Computed values

The point defect La(Sr) in Zr₃Sr₂O₈ (C2/m) was studied in r2SCAN with HSE06 band edges (remark: further charges may be stable), where its PL FWHM (300 K, hole capture, initial charge 0) equals 0.61 eV.
Within r2SCAN, GdNaS₂ (R3̄m) is found to have a calculated minimum direct energy gap of 2.69 eV. In the lab, GdNaS2 (R-3m) shows an optical gap of 3.76 eV (at room temperature, from photoluminescence excitation spectra, on an Eu-doped single crystal).